PBEsol+DMFT gives Mn2CoGa (P4mm) a largest local d moment surviving at long times in the paramagnet of 3.419 Bohr magnetons and a maximum short-time (τ = 0) d-shell moment of 3.609 Bohr magnetons.
HSEsol predicts that Ta2NbRu6Pt3 (C2/m) (pressure: 2 GPa) has a calculated energy gap of 0.00 eV.
optB86b-vdW predicts that Ru3CuAl2 (P4/mmm) has a mean atomic volume of 13.2 Å³/atom.
PBEsol gives CsCl-type YZn (pressure: 2 GPa) a mean atomic volume of 21.2 Å³/atom. Experimentally, YZn (Pm-3m) at ambient pressure has a volume of 22.56 Å³/atom (diffraction).
M06 gives MgSe (magnesium selenide) (P4_2/mnm) (biaxially strained by -0.8% in the (100) plane) a calculated minimum direct energy gap of 4.428 eV. As measured, unstrained MgSe (zinc blende, F-43m) has a band gap of 4.05 eV (300 K).
PBEsol predicts that Nb8NiRu3 (C2/m) (remark: doubtful: it relaxed to a cell whose proportions differ from the given one's by over 8%) has a formation energy per atom of -0.10 eV per atom.
LDA predicts that TaV2Mo3 (Cmmm) has a N(E) within ~0.2 eV of EF of 0.656 states/eV per atom.
HSE06 gives La4Sc (I4/m) (remark: doubtful: it includes the strain energy of another functional's geometry) a formation energy per atom of 0.05 eV per atom.
PBEsol predicts that Al5As3Sb2 (Imm2) (biaxially strained by +1% in the (001) plane) has a calculated minimum direct energy gap of 0.672 eV.
evGW0@r2SCAN gives SrH2CdO2Cl2 (P3m1) a calculated minimum direct energy gap of 5.676 eV.
PBEsol gives CrCu3 (Fm-3m) (remark: not the ground state) a net spin moment of 0.85 μB/atom.
HSEsol gives FeS (iron(II) sulfide) (P6_3/mmc) a minimum optical phonon frequency ω_min at the Γ point (imaginary modes negative) of 157.3 cm⁻¹.
DD-r2SCANH predicts that CuAlSSe (I2_12_12_1) has a calculated minimum direct energy gap of 2.924 eV.
PET-MAD-S 1.6 (machine-learned potential) gives Cs2NaInI4 (P2/m) a minimum optical phonon frequency ω_min at the Γ point (imaginary modes negative) of 22.30 cm⁻¹.
PBEsol gives AgAlSn (F-43m) a stiffness matrix element C44 of 18.07 GPa, a polarization-averaged intraband plasma energy of 7.044 eV, a direction-averaged ρλ of 11.53 10⁻¹⁶ Ω m², a Poisson's ratio (Voigt–Reuss–Hill average) of 0.412, an aggregate compressional wave velocity VP of 3.766 km s⁻¹ and an aggregate shear-wave velocity VS of 1.457 km s⁻¹.
revM11 gives YSc2AlN4 (R-3m) (pressure: 9 GPa) a calculated minimum direct energy gap of 8.187 eV.